{"compound": "SnS2", "system": "sheet, bilayer, 0° twist, S atop Sn", "method": "LDA", "electron affinity [eV]": 5.65}
{"compound": "Sn2Si3Ge3", "space_group": "P21", "system": "2/2 superlattice", "method": "PBEsol", "volume [Å³ per atom]": 24.8}
{"compound": "Cd2AsH", "space_group": "P4/mmm", "method": "PBEsol", "density [g/cm³]": 6.960, "mean distance to the nearest neighbour [Å]": 2.359, "lattice constant a [Å]": 4.368, "lattice constant c [Å]": 3.761, "mean distance from Cd to its 2 nearest neighbours [Å]": 2.184}
{"compound": "Al2AsP", "space_group": "P4/mmm", "system": "1/1 superlattice", "method": "PBE", "density of states within about 0.4 eV of the Fermi level [states/eV per atom]": 0.344}
{"compound": "InGaSeTe", "system": "sheet, untwisted bilayer, Se facing a hollow of the other layer", "method": "HSE06@PBE", "remark": "doubtful", "ionization potential [eV]": 5.11}
{"compound": "BiAsSe2Te", "system": "sheet, two layers, turned 180°, Te over Se", "method": "PBE+D3(BJ)", "binding energy of the two layers [J/m²]": 0.250}
{"compound": "MoSe2", "system": "sheet, two layers, parallel, Se over Se", "method": "PBE", "ionization potential [eV]": 5.27}
{"compound": "Mn3Fe3SnGe", "space_group": "P-6m2", "system": "1 + 1 superlattice", "method": "SCAN", "remark": "doubtful: it includes the strain energy of another functional's geometry", "energy of formation [eV per atom]": 0.09}
{"compound": "VWFe4Al2", "space_group": "P4/mmm", "system": "1/1 superlattice", "method": "PBE", "calculated band gap [eV]": 0.00}
{"compound": "Ba2AgAuBi2", "space_group": "P-6m2", "system": "1/1 superlattice", "method": "RPBE", "density of states within about 0.4 eV of the Fermi level [states/eV per atom]": 0.084, "shear modulus (Hill average) [GPa]": 20.46, "Young's modulus (Hill average) [GPa]": 51.14, "highest zone-centre vibration of the computed cell [cm⁻¹]": 121.3, "Poisson's ratio (Hill average)": 0.250, "longitudinal speed of sound in a polycrystal [km/s]": 2.805}
{"compound": "TaWN2", "space_group": "P-6m2", "method": "r²SCAN", "volume [Å³ per atom]": 10.5}
{"compound": "TiNiSi", "space_group": "F-43m", "method": "PET-OMat-S (machine-learned potential)", "energy of formation [eV per atom]": -0.75}
{"compound": "SnGeS2", "space_group": "Cmc21", "method": "PBE0@PBE", "calculated band gap [eV]": 1.63}
{"compound": "B2 CsBr", "method": "AM05", "volume [Å³ per atom]": 41.0}
{"compound": "NbS2", "system": "sheet, 180°-twisted bilayer, S-on-S stacking", "method": "LDA", "density of states within about 0.2 eV of the Fermi level [states/eV per atom]": 0.564}
{"compound": "Bi2ScFeO6", "space_group": "R3", "system": "1/1 superlattice", "method": "SevenNet-l3i5 (machine-learned potential)", "volume [Å³ per atom]": 13.4}
{"compound": "Hf2Mo2CN3", "space_group": "P3m1", "method": "PBEsol", "calculated band gap [eV]": 0.00}
{"compound": "AlBP2", "space_group": "P3m1", "method": "PBEsol", "remark": "doubtful: the gap is so narrow that the bands may be inverted", "hole mass (harmonic mean over directions) [m_e]": 0.413}
{"compound": "WO2", "system": "sheet", "method": "r²SCAN", "electron affinity [eV]": 5.12}
{"compound": "CsLuS2", "space_group": "R-3m", "method": "PBEsol", "hole mass (harmonic mean over directions) [m_e]": 0.485}
{"compound": "HgZnSeS", "space_group": "R3m", "system": "4 + 4 superlattice", "method": "Stillinger-Weber (force field)", "volume [Å³ per atom]": 23.7}
{"compound": "LaYO3", "space_group": "P3m1", "method": "PBE", "energy of formation [eV per atom]": -3.47}
{"compound": "Sb3AlAs4", "space_group": "Pmm2", "method": "PBE", "lattice constant a [Å]": 4.063, "lattice constant b [Å]": 11.28, "lattice constant c [Å]": 4.434, "density [g/cm³]": 5.655, "mean distance to the nearest neighbour [Å]": 2.649, "mean distance from As to its 3 nearest neighbours [Å]": 2.696}
{"compound": "CdHgZn2Se4", "space_group": "P3m1", "system": "1/1 superlattice", "method": "Stillinger-Weber (force field)", "shear modulus (Hill average) [GPa]": 26.03, "Young's modulus (Hill average) [GPa]": 68.17, "highest zone-centre vibration of the computed cell [cm⁻¹]": 317.4}
{"compound": "W3Mo", "space_group": "P2/m", "method": "PBEsol", "energy of formation [eV per atom]": 0.00}
{"compound": "CsAgO", "space_group": "Cmcm", "method": "PBE", "mean electron mass [electron masses]": 1.07}
{"compound": "MgZnCd2Te4", "space_group": "Pmm2", "system": "1 + 1 superlattice", "method": "rSCAN", "hole mass (harmonic mean over directions) [m_e]": 0.277}
{"compound": "TiNbRu2Al4", "space_group": "P-4m2", "method": "PBEsol", "energy of formation [eV per atom]": -0.45}
{"compound": "WTe2", "system": "sheet, untwisted bilayer, Te facing a hollow of the other layer", "method": "rev-vdW-DF2", "remark": "doubtful", "ionization potential [eV]": 4.86}
{"compound": "B1 GdN", "method": "HSE06", "net moment [μB per atom]": 3.50, "observed": "saturation moment per atom 3.3 μB (0 K)"}
{"compound": "fcc La", "space_group": "Fm-3m", "method": "PBE+D3", "volume [Å³ per atom]": 34.7, "observed": "volume 37.03 Å³/atom (diffraction)"}
{"compound": "GaSe", "system": "sheet, 180°-twisted bilayer, Se-on-Se stacking", "method": "PBEsol+D3(BJ)", "binding energy of the two layers [J/m²]": 0.357}